Computed values

PBE predicts that BN [I-4m2] (at a (001) biaxial strain of -2%) has a cell length a of 2.511 Å and a lattice parameter c of 3.655 Å.
PBEsol gives Co4GeSi3 [R3] a cell length a of 6.249 Å and a lattice parameter c of 7.704 Å.
PBEsol gives SnGe4SiN8 [Pm] a cell length a of 8.087 Å, a b of 3.116 Å and a lattice parameter c of 8.174 Å.
PBEsol gives a zinc atom occupying an indium lattice site (ZnIn) (site 3 of 3) in AlGa2In3N6 [P3m1] (1 of 9 replaced) a cell length a of 3.313 Å, a lattice parameter c of 16.43 Å, an average distance from the dopant site to its 4 nearest neighbors of 1.990 Å and a volumetric strain based on volume per atom of -1.676 %.
PBEsol predicts that a (010) surface slab of NiHf (thickness: approx. 15 Å) has a cell length a of 3.200 Å, a b of 4.018 Å, an average nearest-neighbour interatomic distance of 2.603 Å and a distance between the outermost atomic planes of 12.34 Å.
PBE gives TaZrC2 [P4/mmm] (at a (001) biaxial strain of -1.6%) a cell length a of 3.193 Å and a lattice parameter c of 4.598 Å.
r2SCAN gives a cadmium atom occupying an indium lattice site (CdIn) in chalcopyrite InCuSe2 [I-42d] (1 of 8 replaced) a cell length a of 5.785 Å, a lattice parameter c of 11.72 Å, an average distance from the dopant site to its 4 nearest neighbors of 2.642 Å and a volumetric strain based on volume per atom of -0.288 %.
PBE+D3(BJ) predicts that Nb2O5 [P21/m] has a cell length a of 6.691 Å, a b of 3.808 Å, a lattice parameter c of 7.091 Å, a crystal density of 4.885 g/cm³, an average nearest-neighbour interatomic distance of 1.843 Å and a β angle of the conventional unit cell of 90.15 °. Experimentally, Nb2O5 (phase not stated) has a density of 4.47 g/cm³ (theoretical (fully dense)).
PBE predicts that TiGeO4 [Cmmm] has a cell length a of 6.479 Å, a b of 6.506 Å, a lattice parameter c of 2.918 Å, a crystal density of 4.982 g/cm³, an average nearest-neighbour interatomic distance of 1.929 Å and a shortest nearest-neighbor distance of 1.914 Å.
PBE+D3(BJ) gives a bromine atom occupying a sulfur lattice site (BrS) in 2H-SnS2 (+1.6% (0001) epitaxial strain, dopant fraction 1/18) a cell length a of 3.728 Å, a lattice parameter c of 5.846 Å, an average distance from the dopant site to its 3 nearest neighbors of 2.877 Å and a volumetric strain based on volume per atom of 2.277 %.
PBEsol gives Ta2MoCo9 [R-3m] a cell length a of 5.063 Å, a lattice parameter c of 18.42 Å, a crystal density of 12.04 g/cm³, an average nearest-neighbour interatomic distance of 2.452 Å and a shortest nearest-neighbor distance of 2.408 Å.
PBE gives δ-TiH2 [Fm-3m] a cell length a of 4.422 Å, a crystal density of 3.831 g/cm³, an average nearest-neighbour interatomic distance of 1.915 Å and a shortest nearest-neighbor distance of 1.915 Å. In the lab, it shows a = 4.432 Å (diffraction) and a density of 3.75 g/cm³ (fcc).